| Crystal | Space group | observed | Method | Remark | Result |
|---|---|---|---|---|---|
| HoIr | Pm3̄m, no. 221 | a = 3.383 Å (CsCl type) | revTPSS | - | a 3.367 Å |
| smithsonite (ZnCO3) | R-3c | - | MS2 | - | shear modulus of a randomly oriented polycrystal 54.1 GPa; Young's modulus (isotropic average) 143 GPa; ν_iso 0.321; C11 257 GPa; C12 120 GPa; C13 82.3 GPa |
| chalcopyrite copper indium ditelluride | - | a = 6.193, c = 12.423 Å (polycrystal, powder XRD) | RPBE | - | a 6.378 Å; c-axis length 12.811 Å |
| molybdenum(III) sulfide | P2₁/m, no. 11 | - | BLYP | - | a 6.306 Å; length of lattice vector b 3.302 Å; c-axis length 8.906 Å; lattice parameter β 103.16 deg |
| LaNi | Cmcm, no. 63 | formation enthalpy = -49.6 kJ/mol, or -0.257 eV/atom (CrB type) | r²SCAN0 | - | ΔEf -0.18 eV per atom |
| szomolnokite (FeSO₄·H₂O) | C2/c, no. 15 | bulk modulus = 45.2 GPa (high-pressure XRD) | PBE+U, Reuss's bound, as under hydrostatic pressure | - | bulk modulus K 42 GPa |
| NaCl-type dysprosium monoarsenide | - | a = 5.79 Å (NaCl type, 298 K) | HSEsol | - | a 5.745 Å |
| B2 HfRh | - | volume = 16.80 Å³/atom (diffraction) | DFT-PBE | - | atomic volume 17.5 Å3/atom |
| CuFeS2 | I-42d | - | BEEF-vdW | without LO-TO splitting | highest phonon wavenumber at q = 0 (without LO–TO splitting) 343 cm^-1 |
| CeRhIn₅ | P4/mmm, no. 123 | C33 = 141.4 GPa (tetragonal HoCoGa5 type, single crystal, 300 K, resonant ultrasound spectroscopy), C44 = 43.4 GPa (tetragonal HoCoGa5 type, single crystal, 300 K, resonant ultrasound spectroscopy), C66 = 41.8 GPa (tetragonal HoCoGa5 type, single crystal, 300 K, resonant ultrasound spectroscopy) | LAK | - | C33 116 GPa; C44 37.9 GPa; C66 35.9 GPa |
| diopside (calcium magnesium disilicate) | C2/c, no. 15 | - | PBE+D3 | - | C33 260 GPa; C44 77.9 GPa; C66 73.4 GPa |
| K₄Ge(P₂S₆)₂ | C2/c, no. 15 | - | DFT-r2SCAN | - | atomization energy per atom 3.46 eV per atom |
| CaBi₂ | Cmcm, no. 63 | - | SCAN | - | ΔEf -0.60 eV per atom |
| CsBi₃Se₅ | Pnma, no. 62 | a = 22.74, b = 4.171, c = 12.472 Å (293 K, diffraction, on the paper's own axes) | BLYP | - | a 23.827 Å; length of lattice vector b 4.340 Å; c-axis length 12.907 Å |
| α-tungsten(VI) chloride | - | formation enthalpy = -602.5 kJ/mol (298 K) | r²SCAN+rVV10, corrected for spin-orbit coupling | - | ΔEf -1.11 eV per atom |
| rock-salt CaS | Fm-3m | zone-centre TO phonon = 229 cm⁻¹ | B3LYP | - | ωTO(Γ) 210 cm^-1 |
| 2-MnP4 | P-1 | volume = 14.61 Å³/atom (diffraction) | optB88-vdW | - | atomic volume 14.9 Å3/atom |
| A15 vanadium-gallium | - | - | DFT-r2SCAN | - | atomization energy per atom 4.46 eV per atom |
| post-perovskite CaPtO₃ | - | - | DFT-PBE | - | shear modulus of a randomly oriented polycrystal 69.0 GPa; Young's modulus (isotropic average) 179 GPa; ν_iso 0.297; C11 328 GPa; C12 84.1 GPa; C13 55.6 GPa |
| half-Heusler LiCdP | F-43m | - | vdW-DF2 | - | atomic volume 20.8 Å3/atom |
| cubic perovskite TlMnCl3 | Pm-3m | - | r²SCAN+rVV10 | - | bulk modulus K 42 GPa |
| zircon-type YAsO4 | I41/amd | volume = 12.40 Å³/atom (diffraction) | DFT-HSE06 | - | atomic volume 13.1 Å3/atom |
| B19 TiPt | Pmma, no. 51 | - | DFT-r2SCAN | - | local spin moment on Ti 0.35 μ_B |
| Bi₂I₄O₁₃ | P2₁2₁2₁, no. 19 | - | HSE06+D3 | - | theoretical direct gap Eg^dir 4.46 eV |